Relaxed structures from a DFT study of Gd on Ta's site in Ta3N5 (Cmcm)

They can include metastable forms and reference structures, such as a clean host or a free molecule. Learned potentials proposed many of the starting structures, and made any amorphous part.

A periodic cell (GdN50Ta29, charge +2), relaxed in HSE06 with forces of up to 0.34 eV/Å left:
80
Lattice="0 -10.2616 0 0 0 10.2984 -9.6807 -5.1308 0" pbc="T T T"
Ta -7.703 -11.641 0.649
Ta -3.881 -11.617 0.598
N -0.002 -7.1 0.631
Ta -5.792 -6.486 0.597
N -9.678 -15.126 0.741
N -5.789 -12.249 0.727
N -3.888 -7.123 0.72
Ta -1.969 -6.506 0.653
N -7.704 -7.141 0.789
Ta -9.674 -6.742 0.778
N -1.972 -2.006 0.791
N -7.687 -9.795 1.229
N -3.853 -9.776 1.211
N -1.989 -4.662 1.228
N -5.835 -4.645 1.207
N -7.658 -12.582 2.571
Gd -0.006 -8.545 2.577
Ta -7.6 -8.29 2.572
Ta -3.863 -8.249 2.573
N -9.679 -7.609 2.572
N -5.769 -7.566 2.571
N -2.032 -7.44 2.571
Ta -2.087 -3.154 2.571
Ta -5.828 -3.12 2.571
N -3.912 -2.445 2.571
N -7.684 -9.796 3.918
N -3.849 -9.776 3.933
N -1.98 -4.662 3.92
N -5.83 -4.646 3.937
N -9.675 -15.129 4.411
N -5.79 -12.25 4.415
N -7.705 -7.144 4.353
N -3.89 -7.124 4.421
Ta -9.677 -6.743 4.369
N -1.973 -2.006 4.352
Ta -7.705 -11.642 4.499
Ta -3.881 -11.617 4.549
N -0.003 -7.1 4.515
Ta -1.97 -6.506 4.493
Ta -5.795 -6.485 4.55
Ta -7.687 -8.906 5.744
Ta -1.993 -3.773 5.744
Ta -3.878 -8.882 5.763
Ta -0.005 -8.613 5.785
N -9.676 -8.209 5.848
Ta -5.807 -3.753 5.771
N -5.809 -8.285 5.925
N -3.869 -3.157 5.921
N -7.707 -13.398 5.954
N -1.972 -8.271 5.959
N -7.7 -10.721 6.356
N -3.854 -10.745 6.365
N -5.828 -5.614 6.369
N -1.991 -5.587 6.356
N 0 -0.245 7.116
N -5.771 -12.931 7.722
N -9.678 -12.795 7.722
Ta -3.867 -12.276 7.722
Ta -7.677 -12.213 7.723
N -7.747 -7.901 7.723
N -3.904 -7.801 7.722
Ta -9.672 -7.38 7.722
Ta -5.793 -7.149 7.722
Ta -1.988 -7.078 7.723
N -1.929 -2.75 7.722
N -9.664 -5.377 8.336
N -7.693 -10.722 9.085
N -3.851 -10.746 9.077
N -5.822 -5.614 9.074
N -1.986 -5.588 9.084
N -7.707 -13.399 9.49
N -5.811 -8.286 9.521
N -1.972 -8.273 9.483
N -3.868 -3.159 9.524
N -9.678 -8.208 9.597
Ta -7.688 -8.907 9.696
Ta -3.881 -8.881 9.676
Ta -0.006 -8.613 9.661
Ta -5.807 -3.753 9.669
Ta -1.996 -3.775 9.699

A periodic cell (GdN50Ta29, charge +1, net moment 1 μB), relaxed in HSE06 with forces of up to 0.20 eV/Å left:
80
Lattice="0 -10.2616 0 0 0 10.2984 -9.6807 -5.1308 0" pbc="T T T"
Ta -7.729 -11.649 0.638
Ta -3.883 -11.614 0.598
N -0.001 -7.117 0.61
Ta -5.789 -6.486 0.598
Ta -1.942 -6.516 0.641
N -5.792 -12.249 0.726
N -3.885 -7.122 0.721
N -9.675 -15.127 0.789
N -7.703 -7.139 0.794
Ta -9.674 -6.738 0.774
N -1.974 -2.002 0.794
N -7.71 -9.796 1.222
N -3.849 -9.773 1.215
N -1.967 -4.664 1.22
N -5.839 -4.644 1.211
N -7.66 -12.571 2.572
Gd -0.006 -8.52 2.569
Ta -7.605 -8.301 2.571
Ta -3.855 -8.239 2.574
N -9.678 -7.617 2.573
N -5.767 -7.571 2.572
N -2.028 -7.428 2.573
Ta -2.081 -3.166 2.569
Ta -5.835 -3.11 2.571
N -3.912 -2.449 2.57
N -7.706 -9.796 3.925
N -3.844 -9.775 3.932
N -1.959 -4.661 3.925
N -5.835 -4.644 3.934
N -7.703 -7.141 4.349
N -1.974 -2.004 4.348
N -9.675 -15.122 4.358
N -5.793 -12.25 4.415
N -3.887 -7.121 4.422
Ta -9.676 -6.735 4.373
Ta -7.73 -11.648 4.51
Ta -3.883 -11.618 4.549
N -0.002 -7.12 4.533
Ta -1.944 -6.511 4.505
Ta -5.792 -6.485 4.55
Ta -7.698 -8.898 5.755
Ta -3.873 -8.878 5.764
Ta -0.005 -8.712 5.824
Ta -5.812 -3.751 5.769
Ta -1.983 -3.767 5.755
N -7.711 -13.391 5.949
N -5.809 -8.288 5.923
N -9.677 -8.187 5.854
N -3.868 -3.158 5.918
N -1.966 -8.262 5.954
N -7.709 -10.718 6.363
N -3.858 -10.744 6.364
N -5.823 -5.614 6.368
N -1.981 -5.585 6.364
N -9.677 -5.372 7.057
N -5.773 -12.937 7.722
N -9.679 -12.799 7.723
Ta -3.859 -12.274 7.722
Ta -7.687 -12.217 7.724
N -7.745 -7.902 7.723
N -3.903 -7.805 7.724
Ta -9.672 -7.295 7.723
Ta -5.803 -7.146 7.723
Ta -1.978 -7.082 7.725
N -1.933 -2.757 7.721
N -9.672 -5.374 8.388
N -7.7 -10.717 9.08
N -3.855 -10.745 9.075
N -5.817 -5.614 9.075
N -1.977 -5.583 9.08
N -7.713 -13.393 9.495
N -5.81 -8.288 9.524
N -1.967 -8.266 9.489
N -3.869 -3.159 9.527
Ta -0.007 -8.714 9.624
N -9.678 -8.187 9.59
Ta -7.699 -8.897 9.685
Ta -3.875 -8.88 9.678
Ta -5.814 -3.751 9.672
Ta -1.986 -3.763 9.686

A periodic cell (GdN50Ta29), relaxed in HSE06 with forces of up to 0.42 eV/Å left:
80
Lattice="0 -10.2616 0 0 0 10.2984 -9.6807 -5.1308 0" pbc="T T T"
Ta -7.696 -11.646 0.617
Ta -3.841 -11.622 0.627
N -0.004 -7.188 0.551
Ta -9.674 -6.552 0.558
Ta -5.831 -6.491 0.622
Ta -1.979 -6.513 0.62
N -5.774 -12.243 0.708
N -3.907 -7.118 0.704
N -7.731 -7.16 0.76
N -1.945 -2.029 0.756
N -7.737 -9.806 1.205
N -3.856 -9.76 1.223
N -1.947 -4.672 1.204
N -5.827 -4.63 1.22
N -0.004 -0.106 1.896
N -7.608 -12.478 2.572
Ta -7.776 -8.287 2.574
Ta -3.907 -8.2 2.573
Gd -0.004 -8.22 2.575
N -5.797 -7.515 2.573
N -2.078 -7.335 2.572
Ta -1.911 -3.152 2.573
Ta -5.781 -3.068 2.573
N 0 -2.733 2.571
N -3.882 -2.381 2.571
N -0.001 -0.118 3.236
N -7.726 -9.806 3.941
N -3.85 -9.761 3.925
N -1.953 -4.671 3.941
N -5.827 -4.629 3.928
N -5.775 -12.243 4.435
N -7.731 -7.159 4.385
N -3.907 -7.119 4.441
N -1.946 -2.028 4.386
Ta -7.698 -11.643 4.534
Ta -3.842 -11.621 4.523
Ta -5.834 -6.49 4.526
Ta -1.981 -6.508 4.529
N -0.004 -7.188 4.597
Ta -9.676 -6.541 4.589
Ta -7.745 -8.882 5.756
Ta -3.909 -8.88 5.75
Ta -5.775 -3.752 5.752
Ta -1.943 -3.747 5.756
N -9.679 -8.273 5.948
N -5.83 -8.281 5.941
N -3.85 -3.147 5.936
N -7.701 -13.433 5.971
Ta -0.003 -8.683 6.009
N -1.975 -8.302 5.975
N 0.001 -0.387 6.274
N -7.674 -10.723 6.372
N -3.862 -10.729 6.357
N -5.812 -5.599 6.36
N -2.012 -5.591 6.372
N -5.74 -12.898 7.724
Ta -7.562 -12.191 7.726
Ta -3.806 -12.227 7.725
N -7.778 -7.767 7.722
N -3.934 -7.775 7.725
N 0 -7.692 7.724
Ta -9.667 -7.065 7.721
Ta -5.851 -7.102 7.723
Ta -2.104 -7.058 7.724
N -1.899 -2.637 7.721
N -7.654 -10.723 9.07
N -3.853 -10.729 9.086
N -5.811 -5.6 9.084
N -2.025 -5.591 9.069
N 0.001 -0.387 9.177
Ta -0.005 -8.684 9.436
N -7.703 -13.432 9.477
N -9.68 -8.279 9.493
N -5.831 -8.281 9.506
N -1.975 -8.301 9.474
N -3.851 -3.147 9.511
Ta -7.746 -8.883 9.692
Ta -3.913 -8.881 9.693
Ta -5.775 -3.753 9.692
Ta -1.945 -3.75 9.69

A periodic cell (GdN50Ta29, charge -2), relaxed in HSE06 with forces of up to 0.30 eV/Å left:
80
Lattice="0 -10.2616 0 0 0 10.2984 -9.6807 -5.1308 0" pbc="T T T"
Ta -7.749 -11.634 0.617
Ta -3.861 -11.623 0.608
N -0.001 -7.017 0.583
Ta -9.678 -6.549 0.557
Ta -5.813 -6.492 0.609
Ta -1.928 -6.507 0.621
N -5.776 -12.249 0.716
N -3.907 -7.119 0.708
N -7.74 -7.127 0.751
N -1.94 -1.989 0.755
N -9.673 -15.008 1.052
N -7.73 -9.776 1.215
N -3.861 -9.768 1.22
N -5.824 -4.637 1.22
N -1.96 -4.645 1.212
Ta -5.792 -13.328 2.571
N -7.597 -12.491 2.573
Ta -7.764 -8.253 2.571
Gd -0.009 -8.268 2.572
Ta -3.902 -8.201 2.572
N -5.819 -7.524 2.572
N -2.097 -7.352 2.57
Ta -1.935 -3.122 2.57
N -0.001 -2.49 2.572
N -3.863 -2.399 2.571
N -7.722 -9.777 3.933
N -3.856 -9.768 3.925
N -5.822 -4.637 3.925
N -1.958 -4.645 3.933
N -9.662 -15.008 4.093
N -5.775 -12.248 4.427
N -7.74 -7.126 4.39
N -3.908 -7.12 4.433
N -1.939 -1.991 4.388
Ta -7.75 -11.638 4.529
Ta -3.862 -11.622 4.54
Ta -5.816 -6.491 4.539
Ta -1.931 -6.503 4.53
N -0.002 -7.02 4.561
Ta -9.678 -6.549 4.592
Ta -7.728 -8.909 5.768
Ta -3.873 -8.88 5.761
Ta 0.001 -8.936 5.797
Ta -5.805 -3.751 5.761
Ta -1.95 -3.777 5.769
N -7.731 -13.431 5.931
N -9.677 -8.343 5.922
N -5.808 -8.285 5.927
N -1.94 -8.304 5.934
N -3.865 -3.151 5.923
N -7.686 -10.735 6.384
N -3.869 -10.739 6.367
N -5.809 -5.608 6.368
N -1.994 -5.605 6.382
N -0.006 -0.533 6.436
N -5.792 -12.958 7.722
N -9.674 -12.912 7.723
Ta -7.724 -12.272 7.723
Ta -3.856 -12.277 7.723
N -7.731 -7.841 7.724
N -3.88 -7.827 7.723
Ta -9.669 -7.198 7.723
Ta -5.8 -7.146 7.724
Ta -1.925 -7.144 7.724
N -1.944 -2.713 7.721
N -9.679 -5.663 9.01
N -7.676 -10.737 9.059
N -3.866 -10.739 9.074
N -5.806 -5.608 9.075
N -1.993 -5.605 9.057
N -7.733 -13.433 9.515
N -9.679 -8.346 9.524
N -5.81 -8.286 9.52
N -1.942 -8.303 9.512
N -3.866 -3.152 9.523
Ta -0.001 -8.935 9.642
Ta -7.733 -8.907 9.673
Ta -3.878 -8.879 9.678
Ta -1.952 -3.778 9.672
Ta -5.808 -3.749 9.681

A periodic cell (GdN50Ta29, charge +2), relaxed in DD-RSH-CAM:
80
Lattice="0 -10.2616 0 0 0 10.2984 -9.6807 -5.1308 0" pbc="T T T"
Ta -3.88 -11.612 0.598
N -0.002 -7.098 0.626
Ta -5.793 -6.482 0.596
N -9.679 -15.136 0.731
N -5.788 -12.25 0.727
Ta -7.702 -11.644 0.653
N -3.891 -7.125 0.719
Ta -1.97 -6.51 0.657
N -7.704 -7.143 0.791
Ta -9.675 -6.751 0.778
N -1.974 -2.007 0.793
N -7.69 -9.797 1.226
N -3.856 -9.775 1.214
N -1.986 -4.664 1.225
N -5.835 -4.643 1.21
N -7.66 -12.579 2.572
Gd -0.009 -8.557 2.572
Ta -7.6 -8.294 2.57
Ta -3.862 -8.25 2.573
N -9.679 -7.616 2.572
N -5.769 -7.565 2.57
N -2.034 -7.437 2.573
Ta -2.09 -3.158 2.569
Ta -5.833 -3.122 2.572
N -3.914 -2.445 2.57
N -7.687 -9.796 3.918
N -3.852 -9.775 3.931
N -1.975 -4.661 3.92
N -5.83 -4.644 3.935
N -1.976 -2.008 4.349
N -9.675 -15.136 4.421
N -5.789 -12.251 4.415
N -7.705 -7.145 4.35
N -3.892 -7.125 4.421
Ta -9.677 -6.75 4.369
Ta -7.704 -11.642 4.496
Ta -3.882 -11.614 4.549
N -0.004 -7.099 4.519
Ta -1.971 -6.506 4.49
Ta -5.796 -6.482 4.551
Ta -7.685 -8.906 5.746
Ta -1.994 -3.773 5.745
Ta -3.876 -8.882 5.763
Ta -0.005 -8.613 5.79
N -9.675 -8.207 5.849
Ta -5.808 -3.754 5.771
N -5.807 -8.284 5.926
N -3.868 -3.156 5.921
N -7.706 -13.398 5.956
N -1.97 -8.272 5.962
N -7.703 -10.721 6.356
N -3.853 -10.744 6.366
N -5.828 -5.613 6.369
N -1.989 -5.587 6.357
N -9.678 -5.37 7.118
N -5.77 -12.928 7.723
N -9.677 -12.793 7.724
Ta -3.864 -12.272 7.722
Ta -7.676 -12.212 7.725
N -7.748 -7.9 7.722
N -3.902 -7.798 7.723
Ta -9.67 -7.374 7.723
Ta -5.793 -7.145 7.722
Ta -1.987 -7.077 7.725
N -1.924 -2.748 7.721
N -9.66 -5.373 8.334
N -7.694 -10.72 9.086
N -3.85 -10.745 9.074
N -5.821 -5.614 9.072
N -1.983 -5.586 9.087
N -7.707 -13.401 9.488
N -5.808 -8.283 9.519
N -1.97 -8.276 9.48
N -3.869 -3.157 9.523
N -9.677 -8.207 9.595
Ta -7.686 -8.903 9.694
Ta -3.878 -8.883 9.677
Ta -0.006 -8.614 9.659
Ta -5.81 -3.755 9.669
Ta -1.998 -3.771 9.697

A periodic cell (GdN50Ta29, charge +1, net moment 1 μB), relaxed in DD-RSH-CAM with forces of up to 0.31 eV/Å left:
80
Lattice="0 -10.2616 0 0 0 10.2984 -9.6807 -5.1308 0" pbc="T T T"
Ta -7.728 -11.649 0.64
Ta -3.883 -11.614 0.599
N -0.001 -7.118 0.61
Ta -5.788 -6.486 0.599
Ta -1.942 -6.516 0.643
N -5.792 -12.25 0.727
N -3.885 -7.124 0.721
N -9.675 -15.131 0.78
N -7.701 -7.142 0.796
Ta -9.674 -6.742 0.775
N -1.976 -2.004 0.796
N -7.708 -9.798 1.222
N -3.849 -9.774 1.215
N -1.969 -4.665 1.219
N -5.84 -4.645 1.211
N -7.66 -12.572 2.572
Gd -0.006 -8.529 2.569
Ta -7.602 -8.303 2.571
Ta -3.856 -8.243 2.574
N -9.678 -7.618 2.573
N -5.766 -7.573 2.571
N -2.03 -7.429 2.573
Ta -2.084 -3.168 2.568
Ta -5.836 -3.114 2.571
N -3.914 -2.453 2.569
N -7.704 -9.797 3.925
N -3.844 -9.776 3.933
N -1.96 -4.662 3.925
N -5.835 -4.645 3.934
N -7.701 -7.143 4.347
N -1.976 -2.006 4.346
N -9.675 -15.126 4.368
N -5.792 -12.251 4.414
N -3.887 -7.123 4.422
Ta -9.676 -6.739 4.372
Ta -7.73 -11.648 4.508
Ta -3.884 -11.618 4.548
N -0.003 -7.121 4.533
Ta -5.791 -6.485 4.55
Ta -1.944 -6.511 4.503
Ta -7.697 -8.897 5.757
Ta -3.873 -8.876 5.764
Ta -0.005 -8.708 5.828
Ta -1.985 -3.766 5.756
Ta -5.812 -3.75 5.77
N -5.809 -8.286 5.926
N -9.677 -8.183 5.853
N -3.868 -3.157 5.92
N -7.71 -13.389 5.951
N -1.967 -8.261 5.957
N -7.709 -10.717 6.362
N -3.858 -10.742 6.363
N -5.823 -5.612 6.367
N -1.983 -5.583 6.364
N -9.677 -5.369 7.059
N -5.772 -12.934 7.722
N -9.678 -12.797 7.723
Ta -3.858 -12.27 7.722
Ta -7.685 -12.214 7.724
N -7.746 -7.902 7.723
N -3.904 -7.801 7.724
Ta -9.672 -7.29 7.723
Ta -5.803 -7.144 7.723
Ta -1.979 -7.079 7.725
N -1.932 -2.756 7.721
N -9.672 -5.371 8.387
N -7.699 -10.716 9.08
N -3.855 -10.744 9.076
N -5.816 -5.613 9.076
N -1.979 -5.582 9.081
N -7.712 -13.392 9.493
N -5.81 -8.287 9.522
N -1.968 -8.265 9.487
N -3.869 -3.157 9.525
Ta -0.008 -8.711 9.621
N -9.678 -8.183 9.591
Ta -7.698 -8.896 9.683
Ta -3.875 -8.879 9.677
Ta -5.815 -3.75 9.67
Ta -1.988 -3.762 9.685

A periodic cell (GdN50Ta29), relaxed in DD-RSH-CAM with forces of up to 0.46 eV/Å left:
80
Lattice="0 -10.2616 0 0 0 10.2984 -9.6807 -5.1308 0" pbc="T T T"
Ta -9.674 -6.552 0.548
Ta -7.693 -11.647 0.618
Ta -3.84 -11.622 0.629
N -0.004 -7.194 0.551
Ta -5.831 -6.492 0.623
Ta -1.98 -6.514 0.622
N -5.773 -12.244 0.708
N -3.908 -7.121 0.704
N -7.73 -7.162 0.76
N -1.945 -2.031 0.757
N -7.737 -9.809 1.206
N -3.856 -9.761 1.223
N -1.948 -4.674 1.204
N -5.827 -4.63 1.22
N -0.003 -0.127 1.906
N -7.607 -12.48 2.571
Ta -7.78 -8.29 2.574
Ta -3.909 -8.202 2.573
Gd -0.003 -8.23 2.575
N -5.796 -7.514 2.573
N -2.079 -7.336 2.571
Ta -1.906 -3.155 2.573
Ta -5.779 -3.07 2.573
N 0 -2.747 2.57
N -3.882 -2.381 2.571
N 0 -0.14 3.225
N -7.725 -9.808 3.94
N -3.849 -9.761 3.925
N -1.953 -4.674 3.941
N -5.827 -4.63 3.928
N -5.774 -12.245 4.435
N -7.731 -7.161 4.384
N -3.908 -7.121 4.441
N -1.946 -2.03 4.386
Ta -7.696 -11.644 4.533
Ta -3.841 -11.621 4.522
Ta -5.835 -6.49 4.525
Ta -1.982 -6.509 4.528
N -0.004 -7.193 4.597
Ta -9.676 -6.539 4.599
Ta -3.91 -8.879 5.75
Ta -7.745 -8.88 5.755
Ta -5.774 -3.751 5.751
Ta -1.944 -3.746 5.755
N -9.679 -8.269 5.948
N -5.831 -8.279 5.944
N -3.849 -3.146 5.937
N -7.699 -13.431 5.974
Ta -0.004 -8.674 6.016
N -1.977 -8.3 5.978
N 0.001 -0.381 6.277
N -7.67 -10.721 6.37
N -3.861 -10.728 6.356
N -5.813 -5.598 6.358
N -2.019 -5.589 6.37
N -5.737 -12.892 7.724
Ta -7.554 -12.186 7.726
Ta -3.803 -12.222 7.725
N -7.779 -7.763 7.722
N -3.938 -7.77 7.725
N 0 -7.683 7.724
Ta -9.666 -7.061 7.721
Ta -5.854 -7.097 7.723
Ta -2.112 -7.053 7.725
N -1.898 -2.633 7.721
N -7.648 -10.721 9.072
N -3.852 -10.728 9.088
N -5.811 -5.598 9.086
N -2.031 -5.589 9.071
N -9.68 -5.512 9.175
Ta -0.006 -8.675 9.429
N -7.701 -13.431 9.475
N -9.68 -8.276 9.492
N -5.832 -8.28 9.504
N -1.977 -8.3 9.471
N -3.85 -3.146 9.51
Ta -7.746 -8.883 9.693
Ta -3.915 -8.88 9.693
Ta -5.775 -3.752 9.692
Ta -1.947 -3.749 9.691

A periodic cell (GdN50Ta29, charge -2), relaxed in DD-RSH-CAM:
80
Lattice="0 -10.2616 0 0 0 10.2984 -9.6807 -5.1308 0" pbc="T T T"
Ta -7.746 -11.634 0.618
Ta -3.86 -11.621 0.608
N -0.002 -7.018 0.586
Ta -9.677 -6.55 0.555
Ta -5.813 -6.49 0.609
Ta -1.931 -6.503 0.62
N -5.775 -12.252 0.717
N -3.908 -7.122 0.708
N -7.74 -7.127 0.753
N -1.939 -1.99 0.756
N -9.674 -15.006 1.049
N -7.733 -9.779 1.214
N -3.858 -9.768 1.221
N -5.826 -4.637 1.221
N -1.957 -4.645 1.212
N -7.599 -12.491 2.574
Ta -7.764 -8.255 2.57
Gd -0.007 -8.277 2.572
Ta -3.904 -8.204 2.571
N -5.819 -7.524 2.571
N -2.095 -7.352 2.57
Ta -5.791 -3.07 2.572
Ta -1.935 -3.122 2.57
N -0.001 -2.495 2.571
N -3.863 -2.399 2.571
N -7.725 -9.778 3.932
N -3.854 -9.768 3.924
N -5.823 -4.638 3.926
N -1.955 -4.645 3.933
N -9.663 -15.007 4.098
N -5.775 -12.251 4.426
N -7.741 -7.127 4.388
N -3.908 -7.123 4.433
N -1.94 -1.991 4.387
Ta -7.748 -11.634 4.531
Ta -3.862 -11.62 4.54
Ta -5.816 -6.49 4.538
Ta -1.934 -6.499 4.53
N -0.003 -7.02 4.557
Ta -9.679 -6.552 4.593
Ta -7.728 -8.91 5.768
Ta -3.875 -8.88 5.761
Ta 0 -8.936 5.806
Ta -5.806 -3.751 5.76
Ta -1.952 -3.777 5.771
N -7.732 -13.43 5.932
N -9.677 -8.344 5.923
N -5.809 -8.285 5.928
N -1.94 -8.302 5.934
N -3.865 -3.15 5.924
N -7.686 -10.736 6.385
N -3.868 -10.739 6.367
N -5.811 -5.608 6.367
N -1.996 -5.604 6.383
N -0.007 -0.532 6.436
N -5.79 -12.957 7.723
N -9.674 -12.905 7.723
Ta -7.721 -12.272 7.724
Ta -3.855 -12.274 7.724
N -7.73 -7.841 7.723
N -3.88 -7.826 7.723
Ta -9.668 -7.197 7.722
Ta -5.8 -7.145 7.723
Ta -1.927 -7.141 7.725
N -1.944 -2.712 7.722
N -9.678 -5.664 9.007
N -7.676 -10.737 9.06
N -3.864 -10.739 9.075
N -5.807 -5.609 9.074
N -1.993 -5.604 9.057
N -7.733 -13.432 9.514
N -9.679 -8.345 9.523
N -5.81 -8.285 9.519
N -1.94 -8.301 9.512
N -3.866 -3.15 9.522
Ta -0.001 -8.937 9.635
Ta -7.731 -8.906 9.672
Ta -3.878 -8.88 9.678
Ta -5.809 -3.752 9.682
Ta -1.954 -3.778 9.671
